formula & symmetry & method & remark & result & experimental value \\
\hline
wurtz-stannite MnCu2SiS4 & - & r²SCAN & without scattering by spins & lattice thermal conductivity κa at 300 K from r2SCAN BTE calculations 4.58 W/mK; component of the lattice thermal conductivity tensor along b at 300 K (DFT-r2SCAN, BTE) 4.03 W/mK; κL,c(300 K) from DFT (r2SCAN) + phonon BTE 5.02 W/mK; average lattice thermal conductivity κL at 300 K without isotope scattering (Boltzmann transport equation, r2SCAN) 4.56 W/mK; LTC in the direction of easiest heat flow at 300 K from the phonon Boltzmann equation at the r2SCAN level 5.02 W/mK & - \\
MgZn2Te3 & Cc & r²SCAN & - & lattice thermal conductivity κa at 300 K from r2SCAN BTE calculations 12.43 W/mK; component of the lattice thermal conductivity tensor along b at 300 K (DFT-r2SCAN, BTE) 11.57 W/mK; κL,c(300 K) from DFT (r2SCAN) + phonon BTE 12.14 W/mK; phonon mean free path at 50% cumulative lattice thermal conductivity at 300 K (BTE, r2SCAN) 406.5 nm; average lattice thermal conductivity κL at 300 K without isotope scattering (Boltzmann transport equation, r2SCAN) 12.25 W/mK; relative weight of four-phonon processes in the scattering of heat-conducting phonons at 300 K (r2SCAN Boltzmann transport) 18.8 % & - \\
orthorhombic ZnCd2O3 & Imm2, no. 44 & r²SCAN & - & lattice thermal conductivity κa at 300 K from r2SCAN BTE calculations 12.37 W/mK; component of the lattice thermal conductivity tensor along b at 300 K (DFT-r2SCAN, BTE) 9.08 W/mK; κL,c(300 K) from DFT (r2SCAN) + phonon BTE 9.93 W/mK; phonon mean free path at 50% cumulative lattice thermal conductivity at 300 K (BTE, r2SCAN) 37.8 nm; average lattice thermal conductivity κL at 300 K without isotope scattering (Boltzmann transport equation, r2SCAN) 10.77 W/mK; relative weight of four-phonon processes in the scattering of heat-conducting phonons at 300 K (r2SCAN Boltzmann transport) 15.3 % & - \\
tetragonal ZnAg2GeTe4 & I-4, no. 82 & r2SCAN+rVV10 & - & lattice thermal conductivity κa at 300 K from r2SCAN BTE calculations 1.27 W/mK; component of the lattice thermal conductivity tensor along b at 300 K (DFT-r2SCAN, BTE) 1.27 W/mK; κL,c(300 K) from DFT (r2SCAN) + phonon BTE 1.24 W/mK; phonon mean free path at 50% cumulative lattice thermal conductivity at 300 K (BTE, r2SCAN) 45.5 nm; average lattice thermal conductivity κL at 300 K without isotope scattering (Boltzmann transport equation, r2SCAN) 1.27 W/mK; relative weight of four-phonon processes in the scattering of heat-conducting phonons at 300 K (r2SCAN Boltzmann transport) 26.7 % & - \\
ceria (CeO2) & Fm-3m & r²SCAN & - & lattice thermal conductivity κa at 300 K from r2SCAN BTE calculations 13.95 W/mK; component of the lattice thermal conductivity tensor along b at 300 K (DFT-r2SCAN, BTE) 13.95 W/mK; κL,c(300 K) from DFT (r2SCAN) + phonon BTE 13.95 W/mK; phonon mean free path at 50% cumulative lattice thermal conductivity at 300 K (BTE, r2SCAN) 9.2 nm; average lattice thermal conductivity κL at 300 K without isotope scattering (Boltzmann transport equation, r2SCAN) 13.98 W/mK; relative weight of four-phonon processes in the scattering of heat-conducting phonons at 300 K (r2SCAN Boltzmann transport) 4.6 % & thermal conductivity 12 W/(m K) (ceramic, 300 K) \\
rhombohedral Y2CS & R-3m, no. 166 & r2SCAN+rVV10 & without scattering by electrons & lattice thermal conductivity κa at 300 K from r2SCAN BTE calculations 15.02 W/mK; component of the lattice thermal conductivity tensor along b at 300 K (DFT-r2SCAN, BTE) 15.02 W/mK; κL,c(300 K) from DFT (r2SCAN) + phonon BTE 11.48 W/mK; average lattice thermal conductivity κL at 300 K without isotope scattering (Boltzmann transport equation, r2SCAN) 13.92 W/mK; LTC in the direction of easiest heat flow at 300 K from the phonon Boltzmann equation at the r2SCAN level 15.02 W/mK & - \\
trigonal InGeSe3 & P-31m, no. 162 & r2SCAN+rVV10 & - & lattice thermal conductivity κa at 300 K from r2SCAN BTE calculations 4.56 W/mK; component of the lattice thermal conductivity tensor along b at 300 K (DFT-r2SCAN, BTE) 4.56 W/mK; κL,c(300 K) from DFT (r2SCAN) + phonon BTE 1.29 W/mK; phonon mean free path at 50% cumulative lattice thermal conductivity at 300 K (BTE, r2SCAN) 52.4 nm; average lattice thermal conductivity κL at 300 K without isotope scattering (Boltzmann transport equation, r2SCAN) 3.50 W/mK; relative weight of four-phonon processes in the scattering of heat-conducting phonons at 300 K (r2SCAN Boltzmann transport) 6.1 % & - \\
orthorhombic InScTe3 & Cmc2_1, no. 36 & r2SCAN+rVV10 & - & lattice thermal conductivity κa at 300 K from r2SCAN BTE calculations 4.10 W/mK; component of the lattice thermal conductivity tensor along b at 300 K (DFT-r2SCAN, BTE) 0.64 W/mK; phonon mean free path at 50% cumulative lattice thermal conductivity at 300 K (BTE, r2SCAN) 52.8 nm; relative weight of four-phonon processes in the scattering of heat-conducting phonons at 300 K (r2SCAN Boltzmann transport) 11.0 %; LTC in the direction of easiest heat flow at 300 K from the phonon Boltzmann equation at the r2SCAN level 4.10 W/mK & - \\
monoclinic Hg2Ge2AsP3 & C2, no. 5 & r²SCAN & without scattering by electrons & lattice thermal conductivity κa at 300 K from r2SCAN BTE calculations 1.95 W/mK; component of the lattice thermal conductivity tensor along b at 300 K (DFT-r2SCAN, BTE) 2.00 W/mK; κL,c(300 K) from DFT (r2SCAN) + phonon BTE 2.02 W/mK; average lattice thermal conductivity κL at 300 K without isotope scattering (Boltzmann transport equation, r2SCAN) 1.98 W/mK; LTC in the direction of easiest heat flow at 300 K from the phonon Boltzmann equation at the r2SCAN level 2.04 W/mK & - \\
tetragonal SnZnCuAgSe4 & I-4, no. 82 & r2SCAN+rVV10 & - & lattice thermal conductivity κa at 300 K from r2SCAN BTE calculations 1.90 W/mK; component of the lattice thermal conductivity tensor along b at 300 K (DFT-r2SCAN, BTE) 1.90 W/mK; κL,c(300 K) from DFT (r2SCAN) + phonon BTE 1.84 W/mK; phonon mean free path at 50% cumulative lattice thermal conductivity at 300 K (BTE, r2SCAN) 63.8 nm; average lattice thermal conductivity κL at 300 K without isotope scattering (Boltzmann transport equation, r2SCAN) 1.89 W/mK; four-phonon contribution to the total scattering rate of heat-carrying phonons at 300 K (dispersion-corrected r2SCAN) 28.6 % & - \\
tetragonal Sr3Ge2O7 & I4/mmm, no. 139 & r²SCAN & - & lattice thermal conductivity κa at 300 K from r2SCAN BTE calculations 9.08 W/mK; component of the lattice thermal conductivity tensor along b at 300 K (DFT-r2SCAN, BTE) 9.08 W/mK; κL,c(300 K) from DFT (r2SCAN) + phonon BTE 5.16 W/mK; phonon mean free path at 50% cumulative lattice thermal conductivity at 300 K (BTE, r2SCAN) 32.0 nm; average lattice thermal conductivity κL at 300 K without isotope scattering (Boltzmann transport equation, r2SCAN) 7.81 W/mK; relative weight of four-phonon processes in the scattering of heat-conducting phonons at 300 K (r2SCAN Boltzmann transport) 6.1 % & - \\
orthorhombic AgPr4Te3 & Cmmm, no. 65 & r2SCAN+rVV10 & without scattering by electrons; metallic, and in good metals electrons carry most of the heat; the lattice part leaves out scattering by electrons, so may be too high & lattice thermal conductivity κa at 300 K from r2SCAN BTE calculations 10.50 W/mK; component of the lattice thermal conductivity tensor along b at 300 K (DFT-r2SCAN, BTE) 10.92 W/mK; κL,c(300 K) from DFT (r2SCAN) + phonon BTE 10.78 W/mK; average lattice thermal conductivity κL at 300 K without isotope scattering (Boltzmann transport equation, r2SCAN) 10.87 W/mK; LTC in the direction of easiest heat flow at 300 K from the phonon Boltzmann equation at the r2SCAN level 10.92 W/mK & - \\
cubic ZnMg3O4 & Pm-3m, no. 221 & r²SCAN & - & lattice thermal conductivity κa at 300 K from r2SCAN BTE calculations 23.15 W/mK; component of the lattice thermal conductivity tensor along b at 300 K (DFT-r2SCAN, BTE) 23.15 W/mK; κL,c(300 K) from DFT (r2SCAN) + phonon BTE 23.15 W/mK; phonon mean free path at 50% cumulative lattice thermal conductivity at 300 K (BTE, r2SCAN) 147.7 nm; average lattice thermal conductivity κL at 300 K without isotope scattering (Boltzmann transport equation, r2SCAN) 24.03 W/mK; relative weight of four-phonon processes in the scattering of heat-conducting phonons at 300 K (r2SCAN Boltzmann transport) 8.3 % & - \\
rhombohedral Al4Pr3LaO12 & R32, no. 155 & r²SCAN & - & lattice thermal conductivity κa at 300 K from r2SCAN BTE calculations 7.18 W/mK; component of the lattice thermal conductivity tensor along b at 300 K (DFT-r2SCAN, BTE) 7.18 W/mK; κL,c(300 K) from DFT (r2SCAN) + phonon BTE 9.89 W/mK; phonon mean free path at 50% cumulative lattice thermal conductivity at 300 K (BTE, r2SCAN) 4.5 nm; average lattice thermal conductivity κL at 300 K without isotope scattering (Boltzmann transport equation, r2SCAN) 8.09 W/mK; relative weight of four-phonon processes in the scattering of heat-conducting phonons at 300 K (r2SCAN Boltzmann transport) 7.8 % & - \\
rhombohedral CrMn3Se6 & R-3, no. 148 & r²SCAN & without scattering by electrons or spins; metallic, and in good metals electrons carry most of the heat; the lattice part leaves out scattering by electrons, so may be too high & lattice thermal conductivity κa at 300 K from r2SCAN BTE calculations 2.12 W/mK; component of the lattice thermal conductivity tensor along b at 300 K (DFT-r2SCAN, BTE) 2.12 W/mK; κL,c(300 K) from DFT (r2SCAN) + phonon BTE 1.70 W/mK; average lattice thermal conductivity κL at 300 K without isotope scattering (Boltzmann transport equation, r2SCAN) 2.00 W/mK; LTC in the direction of easiest heat flow at 300 K from the phonon Boltzmann equation at the r2SCAN level 2.12 W/mK & - \\
rhombohedral Sc2O3 & R-3c, no. 167 & r²SCAN & - & lattice thermal conductivity κa at 300 K from r2SCAN BTE calculations 15.54 W/mK; component of the lattice thermal conductivity tensor along b at 300 K (DFT-r2SCAN, BTE) 15.54 W/mK; κL,c(300 K) from DFT (r2SCAN) + phonon BTE 15.53 W/mK; phonon mean free path at 50% cumulative lattice thermal conductivity at 300 K (BTE, r2SCAN) 50.8 nm; average lattice thermal conductivity κL at 300 K without isotope scattering (Boltzmann transport equation, r2SCAN) 15.54 W/mK; relative weight of four-phonon processes in the scattering of heat-conducting phonons at 300 K (r2SCAN Boltzmann transport) 3.5 % & Sc2O3 (Ia-3): thermal conductivity 16.5 W/(m K) (single crystal), thermal conductivity 17 W/(m K) (polycrystal, 300 K) \\
tetragonal WSc2O6 & P4_2/mnm, no. 136 & r²SCAN & - & lattice thermal conductivity κa at 300 K from r2SCAN BTE calculations 10.42 W/mK; component of the lattice thermal conductivity tensor along b at 300 K (DFT-r2SCAN, BTE) 10.42 W/mK; κL,c(300 K) from DFT (r2SCAN) + phonon BTE 9.51 W/mK; phonon mean free path at 50% cumulative lattice thermal conductivity at 300 K (BTE, r2SCAN) 54.5 nm; average lattice thermal conductivity κL at 300 K without isotope scattering (Boltzmann transport equation, r2SCAN) 10.16 W/mK; relative weight of four-phonon processes in the scattering of heat-conducting phonons at 300 K (r2SCAN Boltzmann transport) 7.4 % & - \\
orthorhombic NaSi2N3 & Cmc2_1, no. 36 & r²SCAN & - & lattice thermal conductivity κa at 300 K from r2SCAN BTE calculations 34.16 W/mK; component of the lattice thermal conductivity tensor along b at 300 K (DFT-r2SCAN, BTE) 39.92 W/mK; κL,c(300 K) from DFT (r2SCAN) + phonon BTE 42.20 W/mK; phonon mean free path at 50% cumulative lattice thermal conductivity at 300 K (BTE, r2SCAN) 189.7 nm; average lattice thermal conductivity κL at 300 K without isotope scattering (Boltzmann transport equation, r2SCAN) 38.97 W/mK; relative weight of four-phonon processes in the scattering of heat-conducting phonons at 300 K (r2SCAN Boltzmann transport) 5.0 % & - \\
tetragonal IrMnO4 & I4_1md, no. 109 & r²SCAN & without scattering by spins & lattice thermal conductivity κa at 300 K from r2SCAN BTE calculations 43.79 W/mK; component of the lattice thermal conductivity tensor along b at 300 K (DFT-r2SCAN, BTE) 43.79 W/mK; κL,c(300 K) from DFT (r2SCAN) + phonon BTE 53.41 W/mK; average lattice thermal conductivity κL at 300 K without isotope scattering (Boltzmann transport equation, r2SCAN) 47.30 W/mK; LTC in the direction of easiest heat flow at 300 K from the phonon Boltzmann equation at the r2SCAN level 53.41 W/mK & - \\
rhombohedral SnIn2ZnO6 & R3, no. 146 & r²SCAN & - & lattice thermal conductivity κa at 300 K from r2SCAN BTE calculations 7.07 W/mK; component of the lattice thermal conductivity tensor along b at 300 K (DFT-r2SCAN, BTE) 7.07 W/mK; κL,c(300 K) from DFT (r2SCAN) + phonon BTE 6.75 W/mK; phonon mean free path at 50% cumulative lattice thermal conductivity at 300 K (BTE, r2SCAN) 58.2 nm; average lattice thermal conductivity κL at 300 K without isotope scattering (Boltzmann transport equation, r2SCAN) 7.01 W/mK; relative weight of four-phonon processes in the scattering of heat-conducting phonons at 300 K (r2SCAN Boltzmann transport) 8.4 % & - \\
rhombohedral BiLuTe3 & R3m, no. 160 & r2SCAN+rVV10 & - & lattice thermal conductivity κa at 300 K from r2SCAN BTE calculations 2.87 W/mK; component of the lattice thermal conductivity tensor along b at 300 K (DFT-r2SCAN, BTE) 2.87 W/mK; κL,c(300 K) from DFT (r2SCAN) + phonon BTE 0.90 W/mK; phonon mean free path at 50% cumulative lattice thermal conductivity at 300 K (BTE, r2SCAN) 44.0 nm; average lattice thermal conductivity κL at 300 K without isotope scattering (Boltzmann transport equation, r2SCAN) 2.22 W/mK; relative weight of four-phonon processes in the scattering of heat-conducting phonons at 300 K (r2SCAN Boltzmann transport) 7.0 % & - \\
orthorhombic Cd2MgS3 & Cmc2_1, no. 36 & r²SCAN & - & lattice thermal conductivity κa at 300 K from r2SCAN BTE calculations 6.02 W/mK; component of the lattice thermal conductivity tensor along b at 300 K (DFT-r2SCAN, BTE) 6.70 W/mK; κL,c(300 K) from DFT (r2SCAN) + phonon BTE 7.38 W/mK; phonon mean free path at 50% cumulative lattice thermal conductivity at 300 K (BTE, r2SCAN) 178.0 nm; average lattice thermal conductivity κL at 300 K without isotope scattering (Boltzmann transport equation, r2SCAN) 6.85 W/mK; relative weight of four-phonon processes in the scattering of heat-conducting phonons at 300 K (r2SCAN Boltzmann transport) 17.1 % & - \\
monoclinic SnSi2S6 & C2/c, no. 15 & r2SCAN+rVV10 & - & lattice thermal conductivity κa at 300 K from r2SCAN BTE calculations 3.08 W/mK; component of the lattice thermal conductivity tensor along b at 300 K (DFT-r2SCAN, BTE) 2.65 W/mK; κL,c(300 K) from DFT (r2SCAN) + phonon BTE 2.71 W/mK; phonon mean free path at 50% cumulative lattice thermal conductivity at 300 K (BTE, r2SCAN) 49.6 nm; average lattice thermal conductivity κL at 300 K without isotope scattering (Boltzmann transport equation, r2SCAN) 2.86 W/mK; relative weight of four-phonon processes in the scattering of heat-conducting phonons at 300 K (r2SCAN Boltzmann transport) 11.5 % & - \\
tetragonal Al2MgSiN4 & I-42m, no. 121 & r²SCAN & - & lattice thermal conductivity κa at 300 K from r2SCAN BTE calculations 125.55 W/mK; component of the lattice thermal conductivity tensor along b at 300 K (DFT-r2SCAN, BTE) 125.55 W/mK; κL,c(300 K) from DFT (r2SCAN) + phonon BTE 118.72 W/mK; phonon mean free path at 50% cumulative lattice thermal conductivity at 300 K (BTE, r2SCAN) 169.0 nm; average lattice thermal conductivity κL at 300 K without isotope scattering (Boltzmann transport equation, r2SCAN) 131.37 W/mK; relative weight of four-phonon processes in the scattering of heat-conducting phonons at 300 K (r2SCAN Boltzmann transport) 1.8 % & - \\
tetragonal Al2GeS & I-42d, no. 122 & r2SCAN+rVV10 & - & lattice thermal conductivity κa at 300 K from r2SCAN BTE calculations 17.51 W/mK; component of the lattice thermal conductivity tensor along b at 300 K (DFT-r2SCAN, BTE) 17.51 W/mK; κL,c(300 K) from DFT (r2SCAN) + phonon BTE 17.98 W/mK; phonon mean free path at 50% cumulative lattice thermal conductivity at 300 K (BTE, r2SCAN) 177.7 nm; average lattice thermal conductivity κL at 300 K without isotope scattering (Boltzmann transport equation, r2SCAN) 18.42 W/mK; relative weight of four-phonon processes in the scattering of heat-conducting phonons at 300 K (r2SCAN Boltzmann transport) 7.2 % & - \\
Ge(TeO3)2 & P21/c & r²SCAN & - & lattice thermal conductivity κa at 300 K from r2SCAN BTE calculations 11.19 W/mK; component of the lattice thermal conductivity tensor along b at 300 K (DFT-r2SCAN, BTE) 4.55 W/mK; κL,c(300 K) from DFT (r2SCAN) + phonon BTE 7.32 W/mK; phonon mean free path at 50% cumulative lattice thermal conductivity at 300 K (BTE, r2SCAN) 59.4 nm; average lattice thermal conductivity κL at 300 K without isotope scattering (Boltzmann transport equation, r2SCAN) 7.45 W/mK; relative weight of four-phonon processes in the scattering of heat-conducting phonons at 300 K (r2SCAN Boltzmann transport) 6.0 % & - \\
tetragonal Ga4Sb3As & I-42m, no. 121 & r2SCAN+rVV10 & - & lattice thermal conductivity κa at 300 K from r2SCAN BTE calculations 22.94 W/mK; component of the lattice thermal conductivity tensor along b at 300 K (DFT-r2SCAN, BTE) 22.94 W/mK; κL,c(300 K) from DFT (r2SCAN) + phonon BTE 19.94 W/mK; phonon mean free path at 50% cumulative lattice thermal conductivity at 300 K (BTE, r2SCAN) 255.9 nm; average lattice thermal conductivity κL at 300 K without isotope scattering (Boltzmann transport equation, r2SCAN) 22.28 W/mK; relative weight of four-phonon processes in the scattering of heat-conducting phonons at 300 K (r2SCAN Boltzmann transport) 12.0 % & GaAs0.25Sb0.75 (alloy, F-43m): thermal conductivity 0.058 W/(cm K) (ceramic, 300 K, total, hot pressed) \\
triclinic SnK2S3 & P-1, no. 2 & r²SCAN & - & lattice thermal conductivity κa at 300 K from r2SCAN BTE calculations 0.49 W/mK; component of the lattice thermal conductivity tensor along b at 300 K (DFT-r2SCAN, BTE) 0.60 W/mK; κL,c(300 K) from DFT (r2SCAN) + phonon BTE 0.71 W/mK; phonon mean free path at 50% cumulative lattice thermal conductivity at 300 K (BTE, r2SCAN) 6.8 nm; average lattice thermal conductivity κL at 300 K without isotope scattering (Boltzmann transport equation, r2SCAN) 0.62 W/mK; relative weight of four-phonon processes in the scattering of heat-conducting phonons at 300 K (r2SCAN Boltzmann transport) 17.0 % & - \\
tetragonal V2SiO5 & I4_1/amd, no. 141 & r²SCAN & without scattering by spins & lattice thermal conductivity κa at 300 K from r2SCAN BTE calculations 11.29 W/mK; component of the lattice thermal conductivity tensor along b at 300 K (DFT-r2SCAN, BTE) 11.29 W/mK; κL,c(300 K) from DFT (r2SCAN) + phonon BTE 5.41 W/mK; average lattice thermal conductivity κL at 300 K without isotope scattering (Boltzmann transport equation, r2SCAN) 9.34 W/mK; LTC in the direction of easiest heat flow at 300 K from the phonon Boltzmann equation at the r2SCAN level 11.29 W/mK & - \\
SrCa2O3 & P-3m1 & r²SCAN & - & lattice thermal conductivity κa at 300 K from r2SCAN BTE calculations 9.51 W/mK; component of the lattice thermal conductivity tensor along b at 300 K (DFT-r2SCAN, BTE) 9.51 W/mK; κL,c(300 K) from DFT (r2SCAN) + phonon BTE 8.26 W/mK; phonon mean free path at 50% cumulative lattice thermal conductivity at 300 K (BTE, r2SCAN) 31.6 nm; average lattice thermal conductivity κL at 300 K without isotope scattering (Boltzmann transport equation, r2SCAN) 9.18 W/mK; relative weight of four-phonon processes in the scattering of heat-conducting phonons at 300 K (r2SCAN Boltzmann transport) 6.6 % & - \\
trigonal Sn3Ca9O2 & P-3m1, no. 164 & r²SCAN & - & lattice thermal conductivity κa at 300 K from r2SCAN BTE calculations 4.35 W/mK; component of the lattice thermal conductivity tensor along b at 300 K (DFT-r2SCAN, BTE) 4.35 W/mK; κL,c(300 K) from DFT (r2SCAN) + phonon BTE 4.00 W/mK; phonon mean free path at 50% cumulative lattice thermal conductivity at 300 K (BTE, r2SCAN) 14.0 nm; average lattice thermal conductivity κL at 300 K without isotope scattering (Boltzmann transport equation, r2SCAN) 4.30 W/mK; relative weight of four-phonon processes in the scattering of heat-conducting phonons at 300 K (r2SCAN Boltzmann transport) 12.3 % & - \\
orthorhombic HgGeN2 & Pna2_1, no. 33 & r²SCAN & - & lattice thermal conductivity κa at 300 K from r2SCAN BTE calculations 4.09 W/mK; component of the lattice thermal conductivity tensor along b at 300 K (DFT-r2SCAN, BTE) 4.54 W/mK; κL,c(300 K) from DFT (r2SCAN) + phonon BTE 4.50 W/mK; phonon mean free path at 50% cumulative lattice thermal conductivity at 300 K (BTE, r2SCAN) 62.7 nm; average lattice thermal conductivity κL at 300 K without isotope scattering (Boltzmann transport equation, r2SCAN) 4.46 W/mK; relative weight of four-phonon processes in the scattering of heat-conducting phonons at 300 K (r2SCAN Boltzmann transport) 19.0 % & - \\